Measurements on Ag2CdSiS4 (Pmn21) find a band gap of 2.56 eV (powder, diffuse reflectance). According to HSE06, Ag2CdSiS4 [Pmn21] has a calculated band gap of 2.21 eV.
According to HSEsol, B2O3PbS3Zr [P1] has a calculated band gap of 3.23 eV.
According to DD-r²SCANH, francium barium fluoride (FrBa2F5) [I4/mmm] (using the FrPb2F5 cell parameters) has a calculated band gap of 10.32 eV.
According to PBEsol, AlGa3NP2Sb [Pmm2] has a calculated band gap of 0.00 eV.
According to HSE06, CaLaNO [R3m] (using the SrLaNO cell parameters) has a calculated band gap of 3.08 eV.
At the HSE06 level, As2Ge2NbZr [P4mm] shows a calculated band gap of 0.00 eV.
According to HSE12s, Mg7S2Se3Te2 [R3m] has a calculated band gap of 2.26 eV.
At the HSE06 level, AsFe3Pt3Sb2 [P-6] (using the Fe3Ni3Sb2As cell parameters) shows a calculated band gap of 0.00 eV.
According to HSE06, Ge7Si [Cm] (+4.5% [100]/[010] shear strain) has a calculated band gap of 0.56 eV.
At the GW (G₀W₀@r²SCAN) level, Ca2NO3Ta [Cmcm] shows a calculated band gap of 2.16 eV.
At the DSH level, zinc-blende tin carbide [F-43m] shows a calculated band gap of 1.35 eV.
At the PBEsol level, Hf2PdPt5 [I4/mmm] shows a calculated band gap of 0.00 eV.